DFT results

Q: What does revTPSS give for AuVS2 (space group R-3m)?
A: The V/N is 16 Å3/atom.
In experiments on AuVS2 (P63/mmc), the volume is 16.49 Å³/atom (diffraction).

Task: estimate the r2SCAN result for CrRu (space group No. 221).
Answer: V/N 13 Å3/atom